Calculations on S [No. 14] (-3.6% strain applied along the [001] axis) with rev-vdW-DF2 yield a hole mass (harmonic mean over directions) of 1.111 m_e, an energy relative to the unstrained cell of 1.461 meV/atom and a uniaxial stress, positive in tension of -0.477 GPa. With PBEsol, we obtain for LiScO2 [No. 166] a formation energy of -2.92 eV per atom. With PBEsol, we obtain for Ta3Ni5 [Cmmm] a volume of 13.0 Å³ per atom. Calculations on Tl2NbBr2I4 [I4/mmm] (on the lattice of Cs2NbBr2I4) with HSE06 (remark: doubtful: a missing or small moment may come from starting with too little spin, or none) yield a calculated band gap of 0.00 eV. With HISS+SOC, we obtain for CdHg3Te4 [No. 121] ((100) biaxial strain, ε = -1%) a volume of 34.0 Å³ per atom. Calculations on Mg7MnO8 [No. 123] (-1% strain applied along the [110] axis) with rigid-ion Morse (force field) yield an energy relative to the unstrained cell of 0.761 meV/atom and a uniaxial stress, positive in tension of -2.524 GPa. Calculations on a nanosheet of Cs2O with HSE06 yield an ionization energy of 2.36 eV. Calculations on BaMg2Au2 [No. 139] (-0.75% strain applied along the [001] axis) with r²SCAN yield a mean transverse strain of 0.257 %. Calculations on IrNiZn6 [No. 25] with MACE-MPA-0 (machine-learned potential) yield a lowest optical phonon at the zone centre (negative if imaginary) of 72.80 cm⁻¹. In the lab, CeGa (Cmcm) shows a = 4.473, b = 11.339, c = 4.201 Å (on the paper's own axes). With PBEsol, we obtain for CeGa [No. 63] ((001) biaxial strain, ε = -2%) a lattice constant a of 4.203 Å, a lattice constant b of 10.81 Å, a lattice constant c of 4.132 Å, a density of 7.426 g/cm³, a mean distance to the nearest neighbour of 2.804 Å and a shortest distance from Ga to its first shell of neighbours of 2.573 Å. With PET-MAD-S 1.6 (machine-learned potential), we obtain for Si [No. 136] an energy relative to the P43212 structure of -86.31 meV/atom. With LDA, we obtain for MgZnIn4O8 [No. 38] (remark: doubtful: it includes the strain energy of another functional's geometry) a formation energy of -1.88 eV per atom. Calculations on Fe3Si [Fm-3m] with PBEsol+DMFT yield a largest lasting moment of a d shell in the paramagnet of 2.307 μB and a largest instantaneous moment of a d shell of 2.582 μB. With PET-OMat-S (machine-learned potential), we obtain for Ce2Pd4CuGa3 [No. 115] an elastic constant C44 of 33.88 GPa and a Poisson's ratio (Hill average) of 0.402. Calculations on YCl3 [No. 59] with HSE06 yield an electron effective mass of 1.05 electron masses. With r²SCAN, we obtain for Ag3CuAl4 [No. 47] a volume of 15.6 Å³ per atom. As measured, NaC9H7O7 (P-1) has a volume of 10.08 Å³/atom (296 K, diffraction). With r2SCAN+D3(BJ), we obtain for NaC9H7O7 [No. 2] a volume of 9.7 Å³ per atom. Calculations on Sr4CuAg3Zn2 [No. 8] (+2% biaxial strain parallel to (001), zero out-of-plane strain) with SG4 yield a density of states within about 0.2 eV of the Fermi level of 0.521 states/eV per atom. Calculations on CdGd3O [No. 166] (-1% strain applied along the [0001] axis) with HISS yield a calculated band gap of 0.00 eV. With r²SCAN, we obtain for WCo2Pt [No. 139] (external pressure of 5 GPa) (remark: doubtful) a magnetic moment of 0.00 μB per atom. With PBEsol, we obtain for SrMnWO6 [No. 149] a hole mass (harmonic mean over directions) of 1.727 m_e, a shear modulus (Hill average) of 47.07 GPa, a Young's modulus (Hill average) of 123.2 GPa, an elastic constant C11 of 230.7 GPa, an elastic constant C12 of 106.9 GPa and an elastic constant C13 of 62.83 GPa. Calculations on TlCuSnTe3 [No. 11] with PBEsol yield a formation energy of -0.14 eV per atom. With PET-OMat-S (machine-learned potential), we obtain for Sc8SnGe3N2 [Amm2] a formation energy of -1.08 eV per atom. With PBEsol+DMFT, we obtain for Cr3Os [No. 223] a largest lasting moment of a d shell in the paramagnet of 0.312 μB, a largest instantaneous moment of a d shell of 1.986 μB and a mass enhancement of the quasiparticles of 1.288. With PBEsol, we obtain for W2Mo2NbCrC6 [No. 8] ((001) biaxial strain, ε = -1.2%) a density of states within about 0.4 eV of the Fermi level of 0.347 states/eV per atom, an energy relative to the unstrained cell of 7.027 meV/atom and a mean in-plane stress, positive in tension of -9.571 GPa. Measurements on unstrained Fe3Ge (cubic, Pm-3m) find a saturation moment per atom of 1.65 μB. With LDA, we obtain for Fe3Ge [Pm-3m] (+3% biaxial strain in the (001) plane, other dimensions held) a magnetic moment of 1.61 μB per atom. With TPSS, we obtain for SnSO3 [P21/m] (on the lattice of PbSO3) a hole mass (harmonic mean over directions) of 1.280 m_e. Calculations on HfSn2O6 [No. 162] with MACE-MPA-0 (machine-learned potential) yield a shear modulus (Hill average) of 96.05 GPa, a Young's modulus (Hill average) of 245.1 GPa, an elastic constant C11 of 310.5 GPa, an elastic constant C12 of 129.9 GPa, an elastic constant C13 of 136.0 GPa and an elastic constant C33 of 231.9 GPa. Calculations on InGeTe3 [No. 148] ((0001) biaxial strain, ε = -3%) with rev-vdW-DF2 (remark: doubtful: the gap is so narrow that the bands may be crossed or inverted) yield a calculated smallest direct gap of 0.117 eV. Calculations on PtPdZnGa [No. 99] (using the PtPdAgGa cell parameters) with PBEsol yield a density of states within about 0.2 eV of the Fermi level of 0.314 states/eV per atom, a mean Fermi velocity of 7.559 10⁵ m/s, a shear modulus (Hill average) of 38.29 GPa, a Young's modulus (Hill average) of 104.8 GPa, an elastic constant C11 of 198.6 GPa and an elastic constant C12 of 84.99 GPa. With revTPSS, we obtain for CaGeAs2O8 [No. 12] an electron effective mass of 0.43 electron masses. With rev-vdW-DF2, we obtain for GeH4 [I-43m] a median energy of the optical transitions of 7.817 eV.